crystal; symmetry; theory; remark; result; experiment
Ti; #225; DFT-LDA; -; "N(E) within ~0.2 eV of EF 1.584 states/eV per atom; mean Fermi speed 3.790 10⁵ m/s; G_VRH 34.95 GPa; E_Hill 95.66 GPa; C11 144.6 GPa; C12 109.6 GPa"; "Ti (P63/mmc): Young's modulus 120 GPa (polycrystal, 99.4 wt.% purity); Ti (α hcp, P63/mmc): shear modulus 43 GPa"
L12 FePd3; #221; EAM (force field); without LO-TO splitting; highest phonon wavenumber at q = 0 (without LO–TO splitting) 227 cm⁻¹; -
WMoTe4; #187; rev-vdW-DF2; -; electron band mass 0.46 mₑ; -
2H-CuGaO2; #194; PBE+D3(BJ); -; atomic volume 11 A^3/atom; CuGaO2 (R-3m): volume 11.32 Å³/atom (diffraction)